Calculated properties

At the r2SCAN level, Al4SbAs3 in P-43m, #215 shows a bulk modulus of 70 GPa.

According to MS2, MgZrRuIn in P4mm, #99 has a theoretical band gap of 0.00 eV.

At the r2SCAN level, V2AlGaO6 in R3, #146 shows a largest spin moment on one atom of 1.852 μB.

According to r2SCAN+rVV10, NbMo3S3Se5 in Pm, #6 (remark: doubtful: it includes the strain energy of another functional's geometry) has a formation energy of -0.89 eV per atom.

At the LDA level, beta-ZrNCl shows a theoretical smallest direct gap of 2.064 eV. Experimentally, it has a smallest direct gap of 3.4 eV (at an unstated temperature, by optical absorption).

According to PBE+D3(BJ), a free-standing 2D crystal of bulk Janus 3R-MoSSe (5 layers) has a mean distance to the nearest neighbour of 2.445 Å, a height between the outermost atoms of 27.91 Å and a mean spacing of the layers of 6.168 Å.

According to PBEsol, Ge substituting for Al in wurtzite AlAs in P63mc (1 in 24) has a lattice constant a of 4.009 Å, a lattice constant c of 6.585 Å, a mean distance from the doped site to its 4 nearest neighbours of 2.520 Å and a change in volume per atom of 0.390 %.

At the PBE level, Mg4Zn3O7 in C2/m, #12 shows a hole mass (harmonic mean over directions) of 1.463 m_e, a shear modulus (Hill average) of 88.57 GPa, a Young's modulus (Hill average) of 223.4 GPa, a Poisson's ratio (Hill average) of 0.261 and a longitudinal speed of sound in a polycrystal of 7.492 km/s.

According to PBE, the (100) surface plane of MnP-type NiSi in Pnma, #62 (10.3 Å film) has a work function of 4.82 eV. In experiments on NiSi (Pnma), the work function is 4.84 eV.

According to r2SCAN+rVV10, BaSr2Si6N2O12 in P-3, #147 (remark: doubtful: it includes the strain energy of another functional's geometry) has a formation energy of -2.99 eV per atom.

At the HSE06 level, the (110) surface plane of zinc-blende AlP (9.7 Å film) shows a theoretical band gap of 1.70 eV. When bulk AlP (F-43m) is measured, the band gap is 2.45 eV (300 K).

According to HSE03, In4AlGaP4As2 in P2, #3 has a theoretical widest gap near the Fermi level of 1.373 eV and a theoretical gap between filled and empty levels of 1.373 eV.

According to PBE, YSc2N3 in Immm has a lattice constant a of 3.280 Å, a lattice constant b of 4.673 Å, a lattice constant c of 9.865 Å, a density of 4.851 g/cm³, a mean distance to the nearest neighbour of 2.276 Å and a shortest distance between two atoms of 2.246 Å.

At the PBEsol level, B2NP in R3m (remark: doubtful: the gap is so narrow that the bands may be crossed or inverted) shows a theoretical band gap of 0.08 eV.

At the MACE-MPA-0 (machine-learned potential) level, the (010) surface plane of In2GaPSb2 in Imm2, #44 (20.0 Å film) shows a surface energy of 0.37 J/m².

According to BLYP+D3, a Cd substitutional on Al (site 2 of 2) in InAlN2 in P3m1, #156 (1 in 8) has a theoretical widest gap near the Fermi level of 1.015 eV and a theoretical gap between filled and empty levels of 0.000 eV. In the lab, Al0.5In0.5N (alloy, wurtzite, P63mc) shows an optical gap of 2.56 eV (film, sputtered on sapphire, degenerate n-type 10^20-10^21 cm-3, Burstein-Moss shifted).

At the PBE level, the (100) surface plane of WMnAs in P4/nmm, #129 (9.4 Å film) (remark: doubtful) shows a density of states within about 0.2 eV of the Fermi level of 1.006 states/eV per atom.

At the PBE level, the (11-20) surface plane of AlTaCSi in R3m, #160 (6.1 Å film) shows a mean distance to the nearest neighbour of 2.128 Å, a distance between the film's outermost nuclei of 5.116 Å and a shortest distance between two atoms of 1.980 Å.

At the MACE-MPA-0 (machine-learned potential) level, Cs3OCl in Pnma, #62 shows a volume of 36.8 Å³ per atom. Experimentally, it has a volume of 34.30 Å³/atom (diffraction).

At the LDA level, Ni12AlGaSi2 in I4/mmm shows a density of 8.607 g/cm³, a mean distance to the nearest neighbour of 2.411 Å, a lattice constant a of 4.894 Å, a lattice constant c of 13.81 Å, a mean distance from Ga to its 12 nearest neighbours of 2.469 Å and a mean distance from Al to its 12 nearest neighbours of 2.469 Å.

At the PBEsol level, a N substitutional on S in Ca3GeS in Pnma, #62 (12.5% N) (remark: doubtful) shows a net spin moment of the cell of 0.491 μB and a largest spin moment on one atom of 0.036 μB.

According to PBE+D3(BJ), a neutral Ga vacancy in hexagonal GaN (36-atom cell) (remark: doubtful) has a net spin moment of the cell of 3 μB.

At the optB88-vdW level, the (111) surface plane of fcc Co (6.1 Å film) (remark: doubtful: it includes the strain energy of another functional's geometry) shows a surface energy of 2.52 J/m². Experimentally, Co (Fm-3m) has a mean surface energy of 2.282 J/m² (high temperature, near melting point).

According to PBEsol, the (110) surface plane of LaVN2F2 in Imma, #74 (5.3 Å film) has a mean distance to the nearest neighbour of 1.869 Å, a distance between the film's outermost nuclei of 4.830 Å and a shortest distance between two atoms of 1.630 Å.